Computed values

We ran HSE06@PBE on a neutral Hg-on-Cd antisite (site 4 of 5) in trigonal Cd<sub>5</sub>HgS<sub>6</sub> in P3m1 (36-atom cell) and found that its calculated largest spacing between adjacent energy levels near the Fermi level is 1.502 eV and its calculated HOMO-LUMO gap is 1.502 eV.
When a neutral vacant Zr site in tetragonal ordered Zr<sub>0.5</sub>Hf<sub>0.5</sub>O<sub>2</sub> in I-4m2 (30-atom cell) is calculated with PBEsol, the calculated largest spacing between adjacent energy levels near the Fermi level is 3.728 eV and the calculated HOMO-LUMO gap is 0.205 eV.
When Cs2AgBiBr6 in Fm-3m is calculated with PBEsol, the calculated largest spacing between adjacent energy levels near the Fermi level is 1.099 eV and the calculated HOMO-LUMO gap is 1.099 eV. Experimentally, Cs2AgBiBr6 (Fm-3m) has a band gap of 2.22 eV (cubic double perovskite, powder, UV-Vis absorption).
When t-zirconia is calculated with r²SCAN, the calculated largest spacing between adjacent energy levels near the Fermi level is 4.596 eV and the calculated HOMO-LUMO gap is 4.596 eV. Measurements on it find a band gap of 5.8 eV (tetragonal).
When a neutral native O interstitial in orthorhombic ordered Mg<sub>0.4</sub>Zn<sub>0.6</sub>O in Imm2 (30-atom cell) is calculated with HSE06@PBE, the calculated largest spacing between adjacent energy levels near the Fermi level is 3.414 eV and the calculated HOMO-LUMO gap is 3.414 eV. In experiments on Mg0.4Zn0.6O (alloy, wurtzite, P63mc), the optical gap is 4.35 eV (film, 298 K, direct-gap plot, excitonic edge, barrier layer, optical transmittance).
When triclinic ordered Ge<sub>0.4</sub>Si<sub>0.6</sub> in P-1 is calculated with r²SCAN, the calculated largest spacing between adjacent energy levels near the Fermi level is 0.730 eV and the calculated HOMO-LUMO gap is 0.730 eV.
When Sb at the Se position in orthorhombic Zn<sub>3</sub>Se<sub>2</sub>S in Imm2 (10% Sb) is calculated with PBE, the calculated largest spacing between adjacent energy levels near the Fermi level is 1.001 eV and the calculated HOMO-LUMO gap is 0.000 eV.
We ran PBE on Mn at the Zn position (site 1 of 2) in orthorhombic ordered Mg<sub>0.25</sub>Zn<sub>0.75</sub>O in Amm2 (1 in 12) and found that its calculated largest spacing between adjacent energy levels near the Fermi level is 0.574 eV and its calculated HOMO-LUMO gap is 0.027 eV. When Mg0.25Zn0.75O (alloy, wurtzite, P63mc) is measured, the band gap is 3.8 eV (film, 300 K, optical absorption).